Computed values

Sc3GaO6 [R3], +2.4% uniaxial strain along [1-100] by DFT-LDA (remark: doubtful) → hole mass (harmonic mean over directions) 1.276 m_e
In2Sb2SeTe5, 2D sheet by GGA-PBEsol → mean distance to the nearest neighbour 2.876 Å, height between the outermost atoms 7.251 Å, lattice constant a 4.200 Å, lattice constant b 7.103 Å, mean distance from the In site to its 6 nearest neighbours 2.957 Å
TmFe2SiC [#63] by GGA-PBE → volume 12.9 Å³ per atom
Mg5Se4Te [#119] by r²SCAN → formation energy -1.38 eV per atom
SnO2 [#136], at the lattice parameters of TiO2 by GW (G0W0 from PBE) → computed smallest direct gap 5.016 eV; vs experiment: unstrained SnO2 (P42/mnm): band gap 3.5 eV (approximate)
Tl6SiGeF14 [#65], (100) plane strained biaxially by +1.2% by GGA-PBEsol → energy relative to the unstrained cell 0.562 meV/atom, mean in-plane stress, positive in tension 0.695 GPa
SbScSe2Te [#160] by PET-OMAD-S+D3(BJ) (machine-learned potential) → elastic constant C44 46.93 GPa, Poisson's ratio (Hill average) 0.241
MoSeTe [Amm2] by GGA-PBEsol (remark: doubtful: it includes the strain energy of another functional's geometry) → energy relative to the Pm order 8.224 meV/atom
Ba3C [#193] by PET-OMat-S (machine-learned potential) → volume 47.6 Å³ per atom
Mn2PtNi5 [#65], under uniaxial strain of +2% in the [100] direction by PET-OMat-S (machine-learned potential) → energy relative to the unstrained cell 2.182 meV/atom, uniaxial stress, positive in tension 2.997 GPa
AgSe [#216] by DFT-LDA → volume 24.1 Å³ per atom
TiPd2Zn [#123], biaxially strained by +3% in the (001) plane, cell otherwise fixed by GGA-PBEsol → density of states within about 0.2 eV of the Fermi level 0.878 states/eV per atom, mean Fermi velocity 2.911 10⁵ m/s, energy relative to the unstrained cell 25.93 meV/atom, mean in-plane stress, positive in tension 9.723 GPa
Ca5Ni2Cd [#140] by GGA-PBE → magnetic moment 0.00 μB per atom
Zr4CAs4 [#139], (001) plane strained biaxially by -2.4% by PET-OMat-S (machine-learned potential) → energy relative to the unstrained cell 12.98 meV/atom, mean in-plane stress, positive in tension -3.499 GPa
Al4Zr2C5 [#166], (0001) plane strained biaxially by +0.75% by r²SCAN → volume 12.2 Å³ per atom; vs experiment: unstrained Al4Zr2C5 (R3m): volume 11.86 Å³/atom (diffraction)
LaFeSi [#129], under uniaxial strain of -3% in the [001] direction by r²SCAN (remark: without LO-TO splitting) → highest zone-center phonon 378 cm⁻¹
CuCdAlO3 [P3m1], at 8 GPa by MACE-MPA-0 (machine-learned potential) → volume 10.3 Å³ per atom
CoAl [#198] by RPBE → volume 12.4 Å³ per atom
MgZn5O6 [#146] by rigid-ion Morse (force field) → volume 11.7 Å³ per atom
Ta4BC [#97] by PET-OMAD-S (machine-learned potential) → elastic constant C44 145.1 GPa, Poisson's ratio (Hill average) 0.260, longitudinal speed of sound in a polycrystal 5.351 km/s, transverse speed of sound in a polycrystal 3.047 km/s, elastic Debye temperature 428.7 K
Ni3AuIn2 [#164] by revPBE → computed band gap 0.00 eV
PbHfO3 [#99], under 4 GPa pressure by PET-OMat-S (machine-learned potential) → enthalpy relative to the Pm-3m structure -19.47 meV/atom
DyNi2Ga3 [#191] by GGA-PBE → volume 15.8 Å³ per atom
LuTaO4 [I41/amd] by GGA-PBEsol → formation energy -3.23 eV per atom